DFT results

ScPd2Ga4 (R-3m), -1% uniaxial strain along [11-20]
functional: DFT-HSE06
volume: 17 Å^3/atom

Pb5SSe2Te2 (R-3m), R-3m order with 14% unlike pairs
functional: DFT-PBEsol
volume: 30 Å^3/atom

MgIn2SiSn2 (Ibam)
functional: DFT-r2SCAN
volume: 25 Å^3/atom

Cs2PdHgBr6 (I4/mmm)
functional: PET-MAD-S 1.6 (machine-learned potential)
volume: 35 Å^3/atom

Pt7Si (Fm-3m)
functional: GFN1-xTB (tight binding)
volume: 17 Å^3/atom

Pb2HfO4 (I4/mmm), at 15 GPa
functional: MACE-MPA-0+D3(BJ) (machine-learned potential)
volume: 14 Å^3/atom

SrLa2SnO6 (R3), R3 order with 71% unlike pairs
functional: DFT-HSE06
remark: doubtful: a label or description may not fit the structure that was computed
volume: 16 Å^3/atom

CoTi2Cu2 (P-3m1)
functional: DFT-r2SCAN
remark: doubtful
volume: 14 Å^3/atom

C24H18N6 (P-1), -1.2% biaxial strain in the (010) plane
functional: rVV10
volume: 10 Å^3/atom
measured: unstrained C24H18N6 (P-1): volume 10.20 Å³/atom (298 K, diffraction)

Pb4SbBr5 (C2/m)
functional: DFT-HSE06
volume: 38 Å^3/atom

Ca3Ta2O3Se4 (P63)
functional: HSE12s
volume: 20 Å^3/atom

Ga2STe2 (Imm2)
functional: PET-OMat-S (machine-learned potential)
volume: 30 Å^3/atom